DFT results

According to AM05, YSc$_2$InN$_4$ [Pmm2, orthorhombic] (+2% biaxial strain in the (001) plane) has a CBM effective mass of 0.26 m_e.

At the GGA-PBEsol level, TiCu [R$\bar{3}$m, rhombohedral] (remark: without LO-TO splitting) shows a highest phonon wavenumber at q = 0 (without LO–TO splitting) of 249 cm^-1.

According to r²SCAN, a sheet of In6TeSSe4 (+3.2% uniaxial strain in its plane, at right angles to a shortest lattice vector, other dimensions held) (remark: doubtful) has an E$_{vac}$ − E$_{CBM}$ of 4.39 eV.

At the GGA-PBEsol level, MgZrS$_3$ [P1, triclinic] (remark: doubtful: it relaxed to a cell whose proportions differ from the given one's by over 8%) shows a calculated band gap E$_g$ of 0.39 eV.

According to GGA-PBE, Fe$_2$Cu$_2$InAl [P$\bar{6}$m2, hexagonal] (on the lattice of Pt2Cu2InAl) has an average nearest-neighbor distance ⟨d$_{NN}$⟩ of 2.477 angstrom and an average nearest-neighbor distance at the 14-coordinate Fe site of 2.849 angstrom.

At the r²SCAN level, Ti2VTa2C5 [R-3m] (+1.5% biaxial strain in the (0001) plane, other dimensions held) (remark: doubtful) shows an energy difference ΔE with respect to the unstrained lattice of 10.33 meV per atom.

According to PET-OMAD-S+D3(BJ) (machine-learned potential), TiSn3S4Se4 [P3m1] has a ΔE$_f$ of -0.65 eV per atom.

At the revPBE level, MnSe (manganese(II) selenide) [P6$_3$/mmc, hexagonal] (at 4 GPa) (remark: not the ground state; doubtful: it relaxed to a cell whose proportions differ from the given one's by over 8%; without LO-TO splitting) shows a highest phonon wavenumber at q = 0 (without LO–TO splitting) of 232 cm^-1.

At the GGA-PBE level, a sheet of TiVS4 shows an average nearest-neighbor distance ⟨d$_{NN}$⟩ of 2.383 angstrom, an out-of-plane distance between the outermost atoms of 2.907 angstrom, a unit cell dimension a of 3.308 angstrom, a b of 5.735 angstrom and an average nearest-neighbor distance at the 6-coordinate Ti site of 2.414 angstrom.

Experiment gives Si (Fd-3m) a Debye temperature of 649 K (0 K, from elastic constants). According to GGA-PBEsol, bct silicon [I4/mmm, tetragonal] has a Debye temperature derived from elastic moduli of 538.8 K.

At the r²SCAN level, Pb$_3$S$_2$Se [I4/mmm, tetragonal] (+0.5% uniaxial strain along [001]) shows an average lateral strain of -0.054 %.

In experiments on Sb4S3Se3 (alloy, Pnma), the band gap is 1.33 eV (nanostructure, optical absorption). According to optB86b-vdW, Sb$_4$S$_3$Se$_3$ [P2/m, monoclinic] has a calculated band gap E$_g$ of 0.16 eV.

At the LDA level, La$_3$ScGe$_3$ [P$\bar{6}$m2, hexagonal] (at 4.5 GPa) (remark: doubtful) shows a density of states N(E) averaged over approximately E$_F$ ± 0.2 eV of 0.549 states/eV per atom.

According to MACE-MPA-0 (machine-learned potential), Na$_2$Sb$_2$O$_3$Se [Imm2, orthorhombic] has a lowest q = 0 optical phonon frequency ν$_{opt}$ (minus sign if imaginary) of -322.2 cm^-1.

At the GGA-PBEsol level, CaLa2S4 [I-42d] (+1% biaxial strain in the (001) plane) (remark: without LO-TO splitting) shows a highest phonon wavenumber at q = 0 (without LO–TO splitting) of 281 cm^-1.

At the PBE+D3(BJ) level, WMoS$_3$Se [P3m1, trigonal] (-3% biaxial strain in the (0001) plane) shows a calculated band gap E$_g$ of 0.83 eV.

At the HSE06@PBE level, HfSi$_5$N$_8$ [I$\bar{4}$, tetragonal] shows a calculated band gap E$_g$ of 4.78 eV.

At the GGA-PBE level, NdMn$_2$In$_9$ [Cmmm, orthorhombic] shows a unit cell dimension a of 9.754 angstrom, a b of 16.71 angstrom and a lattice constant c of 3.504 angstrom.

At the GGA-PBE level, Ga$_2$AlPAs$_2$ [I$\bar{4}$m2, tetragonal] (-3.6% biaxial strain in the (100) plane) shows a calculated band gap E$_g$ of 0.67 eV.

Experimentally, CrN (Fm-3m) has an ordered moment of 2.4 μB (for Cr, in the orthorhombic phase below the Néel point, by neutron diffraction). At the WC level, rock-salt CrN [Fm-3m] (remark: not the ground state) shows a density of states N(E) averaged over approximately E$_F$ ± 0.2 eV of 1.148 states/eV per atom, a Fermi velocity averaged over the Fermi surface of 2.527 10⁵ m/s, a spin polarisation in the vicinity of the Fermi level of 54.32 % and a highest spin magnetic moment among all atomic sites of 1.700 Bohr magnetons.

According to HSE, a 2D sheet of SnSSe (+0.8% biaxial strain in its plane) (remark: doubtful) has an E$_{vac}$ − E$_{CBM}$ of 5.15 eV.

Experimentally, Si3N4 (P63/m) has a volume of 10.42 Å³/atom (diffraction). At the LDA level, β-silicon nitride [P6$_3$/m, hexagonal] (started as P63) shows a volume per atom of 10.3 Å³ per atom.

According to PET-OMAD-S (machine-learned potential), Sr$_2$NbTiO$_6$ [P4/mmm, tetragonal] (+2% uniaxial strain along [001], other dimensions held) has an energy difference ΔE with respect to the unstrained lattice of 4.899 meV per atom and a longitudinal stress in uniaxial tension (+) or compression (−) of 6.134 GPa.

According to PBE+D3(BJ), HfPtSe$_4$ [P2/m, monoclinic] (-1.6% biaxial strain in the (100) plane) has a distance from Pt to its farthest first-shell neighbor of 2.583 angstrom and a strain perpendicular to the (100) plane of 1.424 %.